First-principles data

Within DFT-PBEsol, ordered Hf₀.₂₅Zr₀.₇₅Se₂ [Cmmm, #65] is found to have a V/N of 22.9 Å³/atom.
Within DFT-PBE, ordered TaSi₀.₅Ge₀.₅ [Immm, #71] is found to have a V/N of 16.4 Å³/atom.
RhMn₃N [Pm-3m, #221] was studied in PET-OMat-S (machine-learned potential), where its V/N equals 11.9 Å³/atom.
Measurements on Mn3GaN (Pm-3m) find a volume of 11.85 Å³/atom (diffraction). Within DFT-PBEsol, manganese gallium nitride [Pm-3m, #221] is found to have a V/N of 10.3 Å³/atom.
Within PET-MAD-S 1.6 (machine-learned potential), divanadium hydride [C2/m, #12] ((001) in-plane biaxial strain of -1.5%) is found to have a V/N of 9.4 Å³/atom.
Measurements on TiO2 (P42/mnm) find a volume of 10.41 Å³/atom (diffraction). titanium dioxide [Fd-3m, #227] was studied in DFT-PBEsol, where its V/N equals 24.2 Å³/atom.
Within DFT-PBE, PbCuCoFe [F-43m, #216] is found to have a V/N of 14.8 Å³/atom.
MgCuO2 [P-6m2] (+1% biaxial strain in the (0001) plane) was studied in PBEsol+U, where its V/N equals 11.1 Å³/atom.
ZnCoRuSi [F-43m, #216] (at 6 gigapascals) was studied in PET-OMat-S (machine-learned potential), where its V/N equals 12.3 Å³/atom.
Within DFT-PBEsol, GaAgPtIn [F-43m, #216] is found to have a V/N of 17.3 Å³/atom.
In experiments on unstrained MgFe2O4 (P4122), the volume is 9.98 Å³/atom (diffraction). Within rigid-ion Morse (force field), magnesium ferrite [I4₁/amd, #141] ((100) in-plane biaxial strain of +2.4%) is found to have a V/N of 10.6 Å³/atom.
Hf₂TiSiO₈ [Pm, #6] was studied in WC, where its V/N equals 10.7 Å³/atom.
RbOH [Cmcm] was studied in DFT-PBE, where its V/N equals 18.5 Å³/atom.
AlScCu₂O₄ [P-6m2, #187] ((11-20) in-plane biaxial strain of +1.5%) was studied in DFT-PBEsol, where its V/N equals 11.5 Å³/atom.
ordered SnSr₀.₅Ca₀.₅Zr₂O₆ [I4/mmm, #139] was studied in MACE-MPA-0 (machine-learned potential), where its V/N equals 14.9 Å³/atom.
Within MACE-MPA-0 (machine-learned potential), YGdSi₄ [I-4m2, #119] is found to have a V/N of 19.1 Å³/atom.
NbSr₃LiO₆ [R-3c, #167] was studied in revPBE, where its V/N equals 14.8 Å³/atom.
HAuO2 [Pmn21] (at 10 GPa) was studied in DFT-PBE, where its V/N equals 9.6 Å³/atom.
Within rev-vdW-DF2, ordered Ba₀.₅Sr₀.₅TiO₃ [P4/mmm, #123] (at 6 gigapascals) is found to have a V/N of 12.1 Å³/atom.
Ni2AlAs [Pmc21] (+3% biaxial strain in the (100) plane) was studied in DFT-PBEsol, where its V/N equals 13.3 Å³/atom.
AlGa₅P₆ [P3m1, #156] was studied in DFT-PBE, where its V/N equals 20.8 Å³/atom.
Within DFT-r2SCAN, Mg3FeSi2O8 [Pmc21] (+0.75% uniaxial strain along [010]) is found to have a V/N of 10.5 Å³/atom.
Within PET-OMat-S (machine-learned potential), HfTiMo2Si4 [Pm] is found to have a V/N of 15.1 Å³/atom.
Within MACE-MPA-0 (machine-learned potential), NiPdGe [P4/nmm, #129] ((001) in-plane biaxial strain of -1.5%) is found to have a V/N of 13.7 Å³/atom.
Al2InGaO6 [P-3m1] was studied in DFT (LDA), where its V/N equals 10.0 Å³/atom.
TlScCs₂Cl₆ [Fm-3m, #225] ((001) in-plane biaxial strain of -0.8%) was studied in MACE-MPA-0 (machine-learned potential), where its V/N equals 34.9 Å³/atom.
Within DFT-PBEsol, strontium digallide [P6/mmm, #191] (uniaxial strain ∥ [1-100]: -1.5%) is found to have a V/N of 25.1 Å³/atom.
Within r²SCAN+rVV10, CsCl-type CdSc is found to have a V/N of 21.6 Å³/atom.
As measured, AgBF4 (Pnma) has a volume of 12.09 Å³/atom (diffraction). silver tetrafluoroborate [Cmcm, #63] was studied in PBEsol+U, where its V/N equals 13.2 Å³/atom.
In experiments on FeNi (P4/mmm), the volume is 11.49 Å³/atom (diffraction). L10 FeNi (P4/mmm starting geometry) was studied in DFT-PBE, where its V/N equals 11.3 Å³/atom.
Within PET-MAD-S 1.6+D3(BJ) (machine-learned potential), ZrAl₂SrO₆ [P4/mmm, #123] (at 4 gigapascals) is found to have a V/N of 9.8 Å³/atom.
Within PET-MAD-S 1.6 (machine-learned potential), IrPt₃Ge₂Si₂ [Pm, #6] ((010) in-plane biaxial strain of +3%) is found to have a V/N of 15.9 Å³/atom.